DFT results

According to hybrid DFT (HSE06), Ag2AcScSe4 (space group P2/m) has a calculated bandgap energy of 1.9 eV. At the hybrid DFT (HSE06) level, TiIrCoGe (space group I-4m2) shows a calculated bandgap energy of 0.0 eV. According to rSCAN, carbon dioxide (space group P42/mnm) (external pressure of 2 GPa) has a calculated bandgap energy of 7.1 eV. At the hybrid DFT (HSE06) level, Ti8Fe3Ni (space group P422) (in the Zr8Fe3Ni lattice) shows a calculated bandgap energy of 0.0 eV. According to DFT-LDA, AgGaSSe (space group I212121) has a calculated bandgap energy of 0.5 eV. As measured, AgGaSSe (alloy, I-42d) has a band gap of 2.33 eV (nanostructure, UV-vis absorption edge extrapolation). According to DD-PBE0, BeZnTe2 (space group R3m) (+4.5% biaxial strain in (0001), no Poisson relaxation) has a calculated bandgap energy of 2.3 eV. According to GW (G0W0@r2SCAN), Mg2STe (space group R3m) has a calculated bandgap energy of 3.1 eV. According to hybrid DFT (HSE06), LaZnAl (space group C2/m) has a calculated bandgap energy of 0.0 eV. At the HSE12s+SOC level, ZrNiZnAl (space group P-3m1) (in the ZrNiAuAl lattice) shows a calculated bandgap energy of 0.0 eV. According to LDA (VWN), FrAgCu2Se2 (space group C2/m) has a calculated bandgap energy of 1.4 eV. At the hybrid DFT (HSE06) level, NbW4 (space group I4/m) shows a calculated bandgap energy of 0.0 eV. According to DFT (PBEsol), Li3PSe4 (space group Pmn21) has a calculated bandgap energy of 1.8 eV.